r2SCAN, of the electrons alone, at long wavelengths predicts that triclinic thallium(I) tricyanomethanide (TlC₄N₃) [P1̄] has a refractive index (RI) of 1.743 and a n_max − n_min of 0.326. r2SCAN+rVV10 predicts that cubic PtNa₂H₆ [Fm3̄m] has a net spin moment of 0.0 μB per atom. isotropic Eliashberg theory in PBEsol predicts that hexagonal Bi₂ReZr₃Hf₃ [P6̄2m] has a superconducting transition temperature from isotropic Eliashberg theory of 9.8 K. r2SCAN+rVV10 predicts that orthorhombic Pd₃Cs₂Te₄ [Fmmm] has a ρ of 6.17 g/cc, a decomposition energy (negative if stable) of -35 meV per atom and an energy of cohesion of 3.52 eV per atom. r2SCAN gives trigonal Ac₂GeF₂ [P3̄m1] a V/N of 25 Å³ per atom. PBEsol, at 300 K with vibrations predicts that cubic SnRhPa [F4̄3m] has a PBEsol volume at room temperature including vibrational effects of 23.20 Å³ per atom. r2SCAN predicts that rhombohedral Ti₃GeN₂ [R3m] has a V/N of 12 Å³ per atom. r2SCAN predicts that rhombohedral Sn₂SrAs₂ [R3̄m] has a ρ of 5.62 g/cc, a decomposition energy (negative if stable) of -26 meV per atom, an energy of cohesion of 3.44 eV per atom and a Fermi-level density of states of 0.01 per eV per atom. r2SCAN+rVV10, for the best-conducting or the mean polarisation predicts that rhombohedral AlCa₂SiI [R3m] has a photon energy at which the imaginary part of the interband dielectric function reaches 1 (highest-conductivity polarization or polarization average) of 0.68 eV. PBEsol predicts that orthorhombic MgP₂H₄ [Pna2₁] has a largest e33 over all crystal orientations of 0.02 C m⁻², a largest squared coupling factor of the longitudinal thickness mode of 0.5 %, a maximum thickness-shear mode (TSM) coupling k² of 0.7 %, a largest thin-film transverse piezoelectric coefficient e31,f of 0.02 C m⁻² and a maximum piezoelectric energy-harvesting FOM (e31,f)²/(ε_0ε_r) of 0.0 GPa. r2SCAN predicts that trigonal Si₆B₂As₄O₂₁ [P3] has a ΔHf of -2.4 eV per atom. r2SCAN+rVV10 predicts that antiperovskite Ce3AlN [Pm-3m] has a ρ of 6.60 g/cc, a decomposition energy (negative if stable) of -11 meV per atom, an energy of cohesion of 5.19 eV per atom and a Fermi-level density of states of 1.08 per eV per atom. r2SCAN+rVV10 gives trigonal ZrHg₄Cl₆ [P3̄1m] a flat-surface solar absorptance of 56 %, a localized surface plasmon resonance quality factor −ε1/ε2 at 633 nm of 0.00, a R at 633 nm of 39 %, a visible light transmittance of a film 10 nm thick of 73 %, a polarization contrast in reflectance at 633 nm of 26 points and a second-largest principal plasma energy ħω_p as a fraction of the largest of 1. r2SCAN+rVV10 predicts that cubic HfNaCsF₆ [F4̄3m] has a ΔHf of -3.7 eV per atom. r2SCAN+D4 gives tetragonal YLaO₂I₂ [P4mm] a net spin moment of 0.0 μB per atom. PBEsol predicts that trigonal Ti₄Mg₂C₃O₃ [P3̄m1] has an electron-phonon resistivity at room temperature along the direction of highest conductivity of 16.65 μΩ·cm, an electrical resistivity anisotropy ratio (max/min) of 609.74, a phonon-limited electrical resistivity at 77 K from the Ziman formula of 1.18 μΩ·cm, a relative temperature coefficient of the electron-phonon resistivity, d(ln ρ)/dT, at room temperature of 0.496 % per K, a τ_Drude(300 K) of 20.2 fs and a Drude plasma frequency ωp from PBEsol of 3.12 eV. HSE06 gives K4CdAs2 [R-3m] a calculated band gap of 1.3 eV. r2SCAN+rVV10 predicts that monoclinic BeN₃Br [C2/c] has a ρ of 2.59 g/cc, a decomposition energy (negative if stable) of 301 meV per atom and an energy of cohesion of 4.23 eV per atom. r2SCAN+rVV10 gives InBr [Cmcm] a ΔHf of -0.7 eV per atom. Experiment gives it a formation enthalpy of -41.9 kcal/mol (298 K). r2SCAN predicts that orthorhombic BeNa₂₄Te₇F₁₂ [Amm2] has a calculated band gap of 3.1 eV. r2SCAN gives rhombohedral Hf₃LiN₄ [R3̄m] a net spin moment of 0.0 μB per atom. PBEsol, with the gap widened to HSE06's predicts that CsAu3S2 [P-3m1] (carriers: holes) has an ε∞ (scissor-corrected to the HSE06 gap) of 5.5 and an ε_static (Eg widened to the HSE06 value) of 8.3. r2SCAN gives rhombohedral PbIrCsH₆ [R3m] a calculated minimum direct band gap of 2.40 eV. r2SCAN+rVV10 predicts that monoclinic BiLi₃S₃ [P2₁/m] has a ΔHf of -1.1 eV per atom. HSE06 gives monoclinic AuHS [C2/m] a calculated band gap of 2.0 eV. r2SCAN+rVV10 gives monoclinic PdNaCsP₂ [C2/m] a static relative permittivity of 9. r2SCAN gives cubic Tc₄Mo₃Zr [Im3̄m] a net spin moment of 0.0 μB per atom. HSE06 gives K2TiS3 [Cmcm] a calculated band gap of 2.2 eV. PBEsol predicts that cubic GaRh₂Mg [Fm3̄m] has a V/N of 14 Å³ per atom. r2SCAN gives tetragonal molybdenum(IV) oxide (MoO₂) [I4₁/amd] a V/N of 11 Å³ per atom. Experiment gives MoO2 (P21/c) a volume of 10.96 Å³/atom (diffraction). r2SCAN+rVV10 gives monoclinic ZnAg₂Cl₆ [C2] a ΔHf of -0.8 eV per atom. PET-MAD scaled to r2SCAN, in a cluster expansion on structures that the potential relaxed and DFT didn't gives HfSiS [P4/nmm] (pair: S Si) (remark: or higher) an order–disorder temperature TOD from a cluster expansion fitted to ML-potential energies and scaled to DFT of 4000 K and a DFT-scaled temperature for complete loss of chemical long-range order from an MLIP cluster expansion (CE) of 4000 K.